DFT results

| Crystal | Space group | System | observed | Method | Remark | Result |
|---|---|---|---|---|---|---|
| Pb2PtMoCl12 | C2/m | - | - | PBE | - | average volume per atom 31.7 Å³/atom |
| InTe | - | 2D slab, uniaxially strained in-plane by +1%, normal to a shortest lattice vector | - | PBE | - | average nearest-neighbor distance ⟨dNN⟩ 2.856 Å; height difference Δz between the highest and lowest atoms 5.583 Å; d_min(In–first shell) 2.826 Å; maximum first-shell In–neighbour separation r_max 2.894 Å; transverse in-plane strain ε_trans -0.229 % |
| SnGe3Se3Te | Pm | -4.5% biaxial (001) strain at constant perpendicular cell length | - | PW91 | - | computed Eg 0.00 eV |
| B2Al3AsSb4 | Imm2 | - | - | MACE-MPA-0 (machine-learned potential) | - | Voigt–Reuss–Hill shear modulus 22.94 GPa; E_Hill 61.59 GPa; isotropic Poisson ratio (VRH) 0.342; Vickers hardness (empirical model) 3.465 GPa; longitudinal acoustic velocity (polycrystalline average) 4.533 km/s; isotropic aggregate VS 2.221 km/s |
| InGa4AsSb4 | R3m | +0.5% biaxial strain in the (11-20) plane | - | PBE | - | density of states within about 0.2 eV of the Fermi energy 0.051 states/eV per atom; E(ε) − E(0) 0.367 meV per atom; ⟨σ∥⟩ (tension positive) 0.465 GPa |
| Y2InGaO6 | P-6m2 | -2% [1-100] uniaxial strain | - | PBEsol | - | average volume per atom 13.1 Å³/atom |
| MgTiTa2O8 | P2 | - | - | MACE-MPA-0 (machine-learned potential) | - | Voigt–Reuss–Hill shear modulus 74.44 GPa; E_Hill 192.7 GPa; isotropic Poisson ratio (VRH) 0.295; longitudinal acoustic velocity (polycrystalline average) 6.115 km/s; isotropic aggregate VS 3.300 km/s; ΘD (elastic) 487.6 K |
| C15 NaPt2 | Fd-3m | at 2.5 GPa | NaPt2 (Fd-3m) at ambient pressure: volume 17.45 Å³/atom (diffraction) | optB88-vdW | - | average volume per atom 17.8 Å³/atom |
| HfO2 | Pca21 | -1% [100] uniaxial strain | unstrained HfO2 (phase not stated): smallest direct gap 5.9 eV | HSE06@PBE | - | computed lowest direct band-gap energy E_dir 6.536 eV |
| SrCaPI | Pmm2 | - | - | PET-OMAD-S (machine-learned potential) | - | E_form -1.15 eV/atom |
| BaHgAsF | P4/nmm | - | - | r2SCAN | doubtful | lattice constant c 9.310 Å |
| Ni3Cu3Sn2 | Pm | +3% (001) biaxial strain | - | r2SCAN | - | density of states within about 0.2 eV of the Fermi energy 0.518 states/eV per atom |
| K2NiO2 | I4/mmm | -3.6% (001) biaxial strain | - | PW91 | without LO-TO splitting | highest optical phonon frequency at Γ 793 cm⁻¹ |
| VCoSi | F-43m | +1% (001) biaxial strain | - | r2SCAN | - | ρ_calc 5.808 g/cc; average nearest-neighbor distance ⟨dNN⟩ 2.340 Å; d_min(Si–first shell) 2.340 Å; maximum first-shell Si–neighbour separation r_max 2.340 Å; strain along the (001) plane normal -0.734 % |
| chalcopyrite AgInSe2 | I-42d | - | volume 27.00 Å³/atom (diffraction) | PET-MAD-S 1.6 (machine-learned potential) | - | average volume per atom 28.0 Å³/atom |
| As4SeS | Pc | - | - | r2SCAN+D3(BJ) | doubtful | density of states within about 0.4 eV of the Fermi energy 0.296 states/eV per atom |
| cubic Cs3Sb | Fm-3m | -1.2% uniaxial strain along [110] | - | PET-OMAD-S (machine-learned potential) | - | E(ε) − E(0) -1.060 meV per atom; uniaxial normal stress (compression negative) 0.176 GPa |
| rock-salt CsCl | - | at 4 GPa | CsCl (Pm-3m) at ambient pressure: band gap 8.2 eV | LAK | - | computed Eg 5.37 eV |
| Ba4MnFeO6 | Cc | - | - | r2SCAN | - | maximum local spin moment 4.260 μ_B |
| Zn5S4Te | I-4m2 | +1.5% biaxial strain in the (001) plane | - | PBEsol | - | CBM effective mass 0.14 m_e |
| La5Sn3 | P63/mcm | - | - | PBE+D3(BJ) | - | average volume per atom 33.8 Å³/atom |
| ordered PbSe0.5Te0.5 | R-3m | lattice fixed to that of Sn2SeTe | - | PBEsol | - | average nearest-neighbor distance ⟨dNN⟩ 3.024 Å; Pb-site bond length averaged over the 6 nearest neighbours 3.059 Å |
| AuCu5Sn4Bi2 | Cm | - | - | SCAN | doubtful: it includes the strain energy of another functional's geometry | E_form 0.00 eV/atom |
| Zr2TiNiSi4 | Pm | -2% (010) biaxial strain | - | PBEsol | - | average volume per atom 15.2 Å³/atom |
| Ga5AlAs6 | Cm | +1.6% [001] uniaxial strain | - | GFN1-xTB (tight binding) | - | E(ε) − E(0) 1.395 meV per atom; uniaxial normal stress (compression negative) 1.207 GPa |
| high-temperature clinoenstatite (MgSiO3) | C2/c | - | MgSiO3 (enstatite, Pbca): band gap 8.8 eV (300 K, normal-incidence specular reflectance) | PBE+D3(BJ) | - | computed lowest direct band-gap energy E_dir 4.676 eV |
| Zn5S3Se2 | Cm | +3% uniaxial strain along [001], other dimensions held | - | r2SCAN | - | computed Eg 2.04 eV |
| beta-Ga2O3 | - | - | formation enthalpy -1080 kJ/mol (298 K) | PBE | - | E_form -1.84 eV/atom |
| MnFe2PtNi8 | Pmmm | - | - | MACE-MPA-0 (machine-learned potential) | - | average volume per atom 11.7 Å³/atom |
| HfSnS4 | P-3m1 | - | - | GLLB-SC | - | computed Eg 1.90 eV |
| ordered Ta0.5Nb0.5C | P-6 | - | - | PBEsol | - | average volume per atom 11.9 Å³/atom |
| Hf2ZrGeO8 | R3m | - | - | PBE | - | computed Eg 2.10 eV |